Simulation summary

| Formula | Symmetry | Case | measured | Theory | net spin moment [μ_B/atom] |
|---|---|---|---|---|---|
| Fe4Co3Ni | Pmm2, no. 25 | +2% biaxial strain in the (010) plane | - | WC | 1.9 |
| CrPtO2 | C2/m, no. 12 | +1% biaxial strain in the (010) plane | - | PBEsol | 0.0 |
| KCr7O12 | R-3, no. 148 | - | - | r2SCAN | 0.9 |
| B20 manganese monosilicide | - | +2.4% uniaxial strain along [110], other dimensions held | unstrained MnSi (P213): saturation moment per atom 0.2 μB (magnetization measurement) | PBEsol | 0.5 |
| AgMn3Fe2O8 | R3m, no. 160 | at 3 GPa | - | PBEsol | 1.1 |
| LiFeHfO4 | I-4m2, no. 119 | - | - | r2SCAN | 0.0 |
| GdB6 | Pm-3m | at 2.5 GPa | - | LDA | 1.0 |
| PbFeCO2 | P4/mmm | - | - | rev-vdW-DF2 | 0.3 |
| CrPbO4 | Cmmm | - | - | PBEsol | 0.3 |
| Zr2Ni2ZnGe | Amm2, no. 38 | +1% uniaxial strain along [010] | - | PBEsol | 0.0 |
| LiCo6N4 | P-6m2, no. 187 | - | - | WC | 0.3 |
| L12 FeNi3 | Pm-3m, no. 221 | +1% uniaxial strain along [111] | unstrained FeNi3 (Pm-3m): saturation moment per atom 1.183 μB (magnetic induction) | PBE | 1.2 |